{"formula": "BiPd2Dy5", "sg": "I4/mcm", "case": "compare: mixture", "xc": "DFT (LDA)", "remark": "4f levels left out", "volume in the local-density approximation [Å³/atom]": 24.10, "formation energy in the local density approximation [eV atom⁻¹]": -0.728}
{"formula": "V2Hf", "sg": "I41/amd", "case": "compare: elements", "xc": "DFT (LDA)", "volume in the local-density approximation [Å³/atom]": 15.12, "formation energy in the local density approximation [eV atom⁻¹]": 0.028, "maximum local magnetic moment (LDA) [Bohr magnetons]": 0.00, "observed": "V2Hf (Fd-3m): volume 16.87 Å³/atom (diffraction)"}